[HSE06 hybrid DFT] hexagonal Ti₃C₂As [P6₃/mmc, hexagonal], (10-10) biaxial strain, ε = -1%: volume per atom = 11.9 A^3/atom
[r2SCAN meta-GGA] Ba2Ni3P3 [Immm] (remark: doubtful): highest spin magnetic moment among all atomic sites = 0.120 Bohr magnetons
[DFT-LDA] trigonal CaAt₂ (calcium astatide) [P-3m1, trigonal]: CBM effective mass = 0.20 m0
[HSE06 hybrid DFT] Zr2TiWN4 [C2/m]: calculated energy gap = 0.00 eV
[PET-OMat-S (machine-learned potential)] hexagonal Ta₃Zr₃VBi₂ [P-62m, hexagonal]: bulk modulus B = 110 GPa
[HSEsol] orthorhombic CdZnS₂ [Amm2, orthorhombic]: calculated energy gap = 0.85 eV
[r2SCAN meta-GGA] rhombohedral NpNi₂ [R-3m, rhombohedral], +1% uniaxial deformation along [0001]: volume per atom = 14.7 A^3/atom; vs expt.: unstrained NpNi2 (Fd-3m): volume 14.90 Å³/atom (diffraction)
[DFT (PBEsol)] orthorhombic Ir₃WO₈ [Immm, orthorhombic]: calculated energy gap = 0.00 eV